First-principles data

rock-salt cadmium sulphide (Fm3̄m) (+4.5% strain applied along the [001] axis) was studied in PBEsol+D3(BJ) (remark: without LO-TO splitting), where its highest phonon wavenumber at q = 0 (without LO–TO splitting) equals 189 cm^-1. In the lab, CdS (F-43m) shows a highest zone-centre phonon of 246 cm⁻¹ (film, 4.1 nm, 100 K, in situ resonant Raman). Within PET-OMat-S (machine-learned potential), Zr3Mg (Pmmm) (on the lattice of Zr3Zn) (remark: without LO-TO splitting) is found to have a highest phonon wavenumber at q = 0 (without LO–TO splitting) of 284 cm^-1. Within DFT-r2SCAN, Ti₄Ga₃Hg (I4/mmm) (cell parameters taken from Ti₄Cu₃Hg) (remark: without LO-TO splitting) is found to have a highest phonon wavenumber at q = 0 (without LO–TO splitting) of 345 cm^-1. Within DFT (LDA), bismuth sulfide chloride (P3m1) (cell parameters taken from BiSBr) (remark: without LO-TO splitting) is found to have a highest phonon wavenumber at q = 0 (without LO–TO splitting) of 263 cm^-1. ordered Mo₀.₅W₀.₅Se₁.₅Te₀.₅ (P3m1) was studied in r2SCAN+D3(BJ) (remark: without LO-TO splitting), where its highest phonon wavenumber at q = 0 (without LO–TO splitting) equals 330 cm^-1. InGaAlBSb₄ (I4̄) was studied in DFT-PBEsol (remark: without LO-TO splitting), where its highest phonon wavenumber at q = 0 (without LO–TO splitting) equals 508 cm^-1. wolframite-type zinc tungstate (-2.4% strain applied along the [001] axis) was studied in DFT-PBEsol (remark: without LO-TO splitting), where its highest phonon wavenumber at q = 0 (without LO–TO splitting) equals 882 cm^-1. Experiment gives unstrained ZnWO4 (wolframite, P2/c) a highest zone-centre phonon of 906.9 cm⁻¹ (298 K, highest Raman-active mode, Ag; infrared modes not listed, Raman spectroscopy). Within DFT-HSE06, YPd₂Al₃ (P6/mmm) (+3% biaxial strain in (101̄0), no Poisson relaxation) (remark: without LO-TO splitting) is found to have a highest phonon wavenumber at q = 0 (without LO–TO splitting) of 405 cm^-1. Within DFT-PBEsol, BaAu₃Ga₂ (P6/mmm) (remark: without LO-TO splitting) is found to have a highest phonon wavenumber at q = 0 (without LO–TO splitting) of 183 cm^-1. Within DFT-r2SCAN, magnesium orthosilicate (Cmc2₁) ((001) biaxial strain, ε = +2.4%) (remark: without LO-TO splitting) is found to have a highest phonon wavenumber at q = 0 (without LO–TO splitting) of 899 cm^-1. Measurements on unstrained Mg2SiO4 (Fd-3m) find a highest zone-centre phonon of 834 cm⁻¹ (Raman). Within AM05, SrAg₂Te₂ (P3̄m1) (remark: without LO-TO splitting) is found to have a highest phonon wavenumber at q = 0 (without LO–TO splitting) of 136 cm^-1. Within SevenNet-l3i5 (machine-learned potential), RbF₂ (I4/mmm) (+2% strain applied along the [100] axis) (remark: without LO-TO splitting) is found to have a highest phonon wavenumber at q = 0 (without LO–TO splitting) of 431 cm^-1. Within DFT (LDA), GeSb₂Se₄ (R3̄m) (-0.75% strain applied along the [0001] axis) (remark: without LO-TO splitting) is found to have a highest phonon wavenumber at q = 0 (without LO–TO splitting) of 210 cm^-1. Ag₄SnSb (P4/mmm) ((110) biaxial strain, ε = +1.5%) was studied in DFT-HSE06 (remark: doubtful: the k-mesh, or the interpolation on it, may be too coarse; without LO-TO splitting), where its highest phonon wavenumber at q = 0 (without LO–TO splitting) equals 138 cm^-1. InAl2GaN2Sb2 (Pm) was studied in DFT-PBEsol (remark: without LO-TO splitting), where its highest phonon wavenumber at q = 0 (without LO–TO splitting) equals 733 cm^-1. Within DFT-PBEsol, Rb2LiBi (Cmcm) (-1% biaxial strain in the (001) plane) (remark: without LO-TO splitting) is found to have a highest phonon wavenumber at q = 0 (without LO–TO splitting) of 411 cm^-1. Ag₄Cu₂Ga (I4/mmm) was studied in PET-OMat-S (machine-learned potential) (remark: without LO-TO splitting), where its highest phonon wavenumber at q = 0 (without LO–TO splitting) equals 201 cm^-1. Within PET-OMat-S (machine-learned potential), TaVSi₂As₂ (P4mm) (remark: without LO-TO splitting) is found to have a highest phonon wavenumber at q = 0 (without LO–TO splitting) of 422 cm^-1. Within DFT-r2SCAN, scandium tantalate (I4̄m2) (-2.25% strain applied along the [001] axis) (remark: without LO-TO splitting) is found to have a highest phonon wavenumber at q = 0 (without LO–TO splitting) of 696 cm^-1. Sr₄Ta₂O₉ (P6₃/m) was studied in MACE-MPA-0 (machine-learned potential) (remark: without LO-TO splitting), where its highest phonon wavenumber at q = 0 (without LO–TO splitting) equals 768 cm^-1. Within DFT (LDA), ordered PbSi₀.₂₅Ge₀.₇₅ (R3m) (remark: without LO-TO splitting) is found to have a highest phonon wavenumber at q = 0 (without LO–TO splitting) of 384 cm^-1. NaIn₂BiI₆ (R3) was studied in AM05 (remark: without LO-TO splitting), where its highest phonon wavenumber at q = 0 (without LO–TO splitting) equals 132 cm^-1. MgZn2S3 (P3m1) (-0.5% biaxial strain in the (0001) plane) was studied in DFT-PBEsol (remark: without LO-TO splitting), where its highest phonon wavenumber at q = 0 (without LO–TO splitting) equals 383 cm^-1. Within DFT-HSE06, LuRh2PtB (P4/mmm) (remark: without LO-TO splitting) is found to have a highest phonon wavenumber at q = 0 (without LO–TO splitting) of 591 cm^-1. ordered Hf₀.₅Zr₀.₅TaN₂ (Pmm2) was studied in MACE-MPA-0 (machine-learned potential) (remark: without LO-TO splitting), where its highest phonon wavenumber at q = 0 (without LO–TO splitting) equals 604 cm^-1. Within DFT-PBEsol, Cu2ZnSnS4 (I-42m) (remark: without LO-TO splitting) is found to have a highest phonon wavenumber at q = 0 (without LO–TO splitting) of 343 cm^-1. Experiment gives Cu2ZnSnS4 (I-4) a highest zone-centre phonon of 352 cm⁻¹ (single crystal, polarised Raman scattering). W2Co (Cmmm) was studied in DFT-PBEsol (remark: without LO-TO splitting), where its highest phonon wavenumber at q = 0 (without LO–TO splitting) equals 236 cm^-1. Within PET-OMat-S (machine-learned potential), cubic spinel cadmium indate (remark: without LO-TO splitting) is found to have a highest phonon wavenumber at q = 0 (without LO–TO splitting) of 563 cm^-1. Within rigid-ion Morse (force field), Sr₂MnO₃ (Immm) (+1% strain applied along the [010] axis) (remark: doubtful: it relaxed to a cell whose proportions differ from the given one's by over 8%; without LO-TO splitting) is found to have a highest phonon wavenumber at q = 0 (without LO–TO splitting) of 549 cm^-1. PdMn₈ (I4/mmm) was studied in PET-OMat-S (machine-learned potential) (remark: without LO-TO splitting), where its highest phonon wavenumber at q = 0 (without LO–TO splitting) equals 217 cm^-1. AlSiCN (P3m1) ((0001) biaxial strain, ε = -2.4%) was studied in DFT-PBEsol (remark: without LO-TO splitting), where its highest phonon wavenumber at q = 0 (without LO–TO splitting) equals 844 cm^-1. Within PBEsol+D3(BJ), MgCuP (F4̄3m) (remark: without LO-TO splitting) is found to have a highest phonon wavenumber at q = 0 (without LO–TO splitting) of 360 cm^-1.